DFT results

| Formula | Space group | experiment | Theory | Average volume per atom [Å3/atom] |
|---|---|---|---|---|
| triclinic C4H12Br6O4Ta2 | P-1, #2 | volume 14.38 Å³/atom (100 K, diffraction) | r2SCAN+D3(BJ)-ATM+SOC | 15 |